Calculations on ZnIn₂Te₄ (zinc indium telluride) (I4̄) with r²SCAN's bands fitted to HSE06's (with spin-orbit coupling) yield an electronic band gap used (HSE06 hybrid functional, spin-orbit effects included) of 1.45 eV.

With r²SCAN, we obtain for B3 CaS a ρ of 1.93 g/cc, an energy relative to the most stable decomposition products of 319 meV per atom and a cohesion energy of 4.66 eV/atom. In the lab, CaS (Fm-3m) shows a cohesive energy of 925 kJ/mol (heats of formation). In the lab, CaS (oldhamite, cubic, Fm-3m) shows a density of 2.59 g/cm³.

Calculations on Mg₄ZnSe₅ (magnesium zinc selenide) (Cmc2₁) with r²SCAN yield an average volume per atom of 25.6 A^3/atom.

Calculations on HfMn3 (I4mm) (double counting: fixed, bands: r2scan, kelvin: 600) with r²SCAN+DMFT at 600 K with a fixed double counting yield a relative resistivity variation (assumed scattering rate 1/τ → 0.1/τ) of 7 %, a thermoelectric power factor S²σ of the paramagnetic phase at 600 K from DMFT of 0.6 μW/(cm K²) and a κel (DMFT, PM phase, T = 600 K) of 13.2 W m⁻¹ K⁻¹.

With HSE06, we obtain for CaGe₃O₁₃Sc₄ (P6₃) a calculated bandgap of 5.77 eV.

Calculations on α-SeSn (Pnma) with HSE06 with spin-orbit coupling yield a calculated bandgap of 1.01 eV. Experiment gives SeSn (Pnma) a band gap of 0.91 eV (300 K, optical absorption edge).

With Boltzmann equation in r²SCAN, with Sn's mass set to 28.1, we obtain for ZnSnAsP (I212121) (temperature: 300, mass of: Sn, mass: 28.1) an orientation-averaged phonon thermal conductivity at 300 K from the Boltzmann transport equation using r²SCAN and a modified mass for one element of 15.76 W m⁻¹ K⁻¹, a phonon thermal conductivity κph in the highest-κ direction at 300 K, from the Boltzmann equation with r2SCAN and a modified mass for one element of 16.47 W m⁻¹ K⁻¹, a r2SCAN BTE phonon thermal conductivity κph in the direction of poorest heat conduction at 300 K, with one element assigned a different mass of 14.79 W m⁻¹ K⁻¹, a lattice thermal conductivity anisotropy κ_max/κ_min at 300 K with one element's mass changed (BTE, r2SCAN) of 1.11, an isotopically pure average lattice thermal conductivity at 300 K (r2SCAN, BTE, one element's mass changed) of 16.28 W m⁻¹ K⁻¹ and a mean relative phonon linewidth at 300 K (BTE, r2SCAN, one element's mass changed) of 0.85 %.

Calculations on intermetallic Ti₂WIn (Fm3̄m) with r²SCAN yield a net magnetization of 0.00 μB per atom.

Calculations on Mg₄Se₃Te (Pmn2₁) (temperature: 300) with r²SCAN+rVV10 yield a r2SCAN Boltzmann-transport lattice thermal conductivity κl along the best-conducting direction at 300 K of 10.30 W m⁻¹ K⁻¹, an isotope-pure κph at T = 300 K, averaged over directions (BTE, r2SCAN) of 9.60 W m⁻¹ K⁻¹, a τ_4ph⁻¹/τ_tot⁻¹ for heat-carrying modes (r2SCAN-BTE, T = 300 K) of 14.0 %, a MFP below which phonons contribute 50% of κ_lat at 300 K (r²SCAN, BTE) of 84.6 nm, a r2SCAN-BTE κl ∥ a at 300 K of 8.62 W m⁻¹ K⁻¹ and a κ_lat,b (300 K, BTE, r2SCAN) of 8.31 W m⁻¹ K⁻¹.

Calculations on the (101̄1) surface plane of LaPdSb (lanthanum palladium antimonide) (P6₃/mmc) with r²SCAN+rVV10 yield a γ_surf of 1.20 J m⁻².

With r²SCAN, we obtain for Ta₃SnC (tantalum tin carbide) (Cmcm) a calculated bandgap of 0.00 eV.

With r²SCAN, we obtain for Ti3WC4 (Pm-3m) a ρ of 7.71 g/cc, an energy relative to the most stable decomposition products of 25 meV per atom, a cohesion energy of 7.34 eV/atom and a density of states at the Fermi level of 0.30 per eV per atom.

With Boltzmann equation in r²SCAN+rVV10, we obtain for MoSeTe (P3̄m1) a proportion of κL due to wave-like phonon tunnelling at 300 K (Boltzmann equation, r2SCAN) of 0.15 % and an average phonon linewidth-to-frequency ratio at 300 K from the Boltzmann transport equation with r2SCAN of 0.40 %.

Calculations on GaAl₂Sb₃ (gallium aluminum antimonide) (Cc) with r²SCANh yield a net magnetization of 0.00 μB per atom.

Calculations on Pd6Ag2P (Fm-3m) with isotropic Eliashberg theory in r²SCAN yield a superconducting transition temperature from isotropic Eliashberg theory of 0.0 K.

With HSE06, we obtain for SSe₂TeZn₄ (R3m) an average volume per atom of 23.7 A^3/atom.

Calculations on AgHfF6 (C2/m) with r²SCAN yield a largest atom-resolved magnetic moment of 0.64 μ_B, a μ_0M_s of 0.00 T and a ferromagnetic stabilization energy relative to the lowest competing magnetic order of -9 meV per magnetic atom.

Calculations on intermetallic Fe₃Pt₄Cu (P4/mmm) with r²SCAN yield a largest atom-resolved magnetic moment of 3.45 μ_B, a μ_0M_s of 1.19 T, a modulus of the electron spin polarization P(EF) of 48 % and a ferromagnetic stabilization energy relative to the lowest competing magnetic order of 9 meV per magnetic atom.

With r²SCAN, we obtain for the (11-20) surface of HgCd4Te5 (R3m) a γ_surf of 0.25 J m⁻².

Calculations on InAlSb₂ (indium aluminum antimonide) (P4̄m2) with HSEsol yield an ion-clamped dielectric constant of 11.42, a min ω_opt(Γ) of 55 1/cm and a highest phonon frequency at Γ with the non-analytical term correction of 329 1/cm.

With r²SCANh, we obtain for RbCuO₂ (rubidium copper oxide) (Cmcm) a net magnetization of 0.00 μB per atom.

Calculations on the (110) surface plane of ZrNi₄P₂ (zirconium nickel phosphide) (P4₂/mnm) (no spin) with r²SCAN yield a γ_surf of 2.11 J m⁻².

With r²SCAN, we obtain for TbCuO₂ (terbium copper oxide) (R3̄m) a ΔHf of -2.59 eV/atom.

Calculations on Cu₂MgS₄Si (I4̄2m) with HSE06 yield a calculated minimum vertical gap between the valence and conduction bands of 2.98 eV. In experiments on Cu2MgS4Si (Pmn21), the band gap is 3.2 eV (powder, UV/Vis/NIR diffuse reflectance).

With r²SCAN, we obtain for the (001) surface of Cu2FeSnSe4 (I-42m) (remark: may be polar) a γ_surf of 0.83 J m⁻².

Calculations on a (102̄)-oriented GeO₆Po₂ surface (P2₁/c) with r²SCAN yield a γ_surf of 0.69 J m⁻².

Calculations on HgZn₃Te₄ (mercury zinc telluride) (I4̄2m) (temperature: 300) with Boltzmann equation in r²SCAN yield a directionally averaged lattice thermal conductivity κL at 300 K from the r2SCAN phonon BTE of 2.84 W m⁻¹ K⁻¹, a smallest principal value of the lattice thermal conductivity tensor at 300 K calculated with the r²SCAN functional of 2.62 W m⁻¹ K⁻¹, a lattice thermal conductivity anisotropy κ_max/κ_min at 300 K (r2SCAN) of 1.13, a mean fractional phonon linewidth ⟨Γ/ω⟩ at T = 300 K from r²SCAN of 1.7 % and a proportion of κL due to wave-like phonon tunnelling at 300 K (Boltzmann equation, r2SCAN) of 3.02 %.

With r²SCAN+U, we obtain for perovskite MnO₃V (Pnma) a ρ of 5.11 g/cc and an energy relative to the most stable decomposition products of 57 meV per atom.

Calculations on Li₄Mn₃O₈ (lithium manganese oxide) (C2/m) with r²SCAN+U yield an elastic shear modulus of 77 GPa and a Young's modulus of 188 GPa.

Calculations on the (130) surface of LaCoNi4 (Cmmm) with r²SCAN yield a γ_surf of 1.84 J m⁻².

With Boltzmann equation in the hybrid HSE06, we obtain for Sr₃IrO₆ (strontium iridium oxide) (P2₁/c) (remark: without scattering by spins) a κL,max/κL,min at 300 K (HSE06, BTE) of 1.19, a HSE06 Boltzmann-transport lattice thermal conductivity κl along the poorest-conducting direction at 300 K of 1.79 W m⁻¹ K⁻¹ and a Tr(κph)/3 at 300 K at the HSE06 level of 1.95 W m⁻¹ K⁻¹.

With r²SCAN, we obtain for CNTi₄ (Imma) (remark: the magnetic order is undecided) a net magnetization of 0.08 μB per atom.